Simulation summary

Ba2 Li1 O4 Sb1 (space group #123) by LDA → computed energy band gap 0.00 eV
ε-iron monosilicide, (111) in-plane biaxial strain of +2%, no out-of-plane cell relaxation by GW (G₀W₀@PBE) (remark: doubtful: the step to a band edge, which was taken from another method's bands, may not hold here) → computed energy band gap 0.26 eV [lab value: unstrained FeSi (P213): band gap = 0.06 eV (electrical transport)]
K2 O1 Se1 (space group #186), [0001] axis strained uniaxially by -1.6% by PBE+D3 → computed energy band gap 1.03 eV
Al4 O5 (space group #63), using the Fe<sub>4</sub>O<sub>5</sub> cell parameters by r²SCAN → computed energy band gap 0.97 eV
Hf1 N4 Nb1 Ta2 (space group #187), biaxially strained by +2.4% in the (0001) plane by GGA-PBEsol → computed energy band gap 0.00 eV
S1 Se1 Zr1 (space group #156), using the SnSSe cell parameters by HSEsol → computed energy band gap 1.26 eV [lab value: S1 Se1 Zr1 (P-3m1): band gap = 1.46 eV (single crystal, n-type, approximate)]
WGeSi (space group Amm2), -1% uniaxial strain along [010] by LAK → computed energy band gap 0.00 eV
Mo1 Nb1 S2 Se2 (space group #187), biaxially strained by -1.5% in the (0001) plane by MS2 → computed energy band gap 0.00 eV
MgLaYO4 (space group I4mm) by GGA-PBE → computed energy band gap 2.78 eV
Bi1 Sb1 Se4 Sn1 (space group #160) by WC → computed energy band gap 0.00 eV
Ca1 O6 Ru2 Sn1 (space group #155) by revTPSS → computed energy band gap 0.00 eV
InGaNAs (space group R3m), -3% biaxial strain in the (0001) plane by SCAN → computed energy band gap 0.00 eV
C1 N2 Nb2 Ta1 (space group #71), biaxially strained by +3% in the (001) plane by GGA-PBEsol → computed energy band gap 0.00 eV
MgCdZn2S4 (space group Amm2), +2.4% biaxial strain in the (010) plane by HSE06@PBE → computed energy band gap 2.74 eV
Be1 Ga2 O4 (space group #11), biaxially strained by +3.6% in the (001) plane by PBE+D3(BJ) → computed energy band gap 2.33 eV
As1 Br1 Ni2 (space group #187), 15 GPa by GGA-PBEsol → computed energy band gap 0.00 eV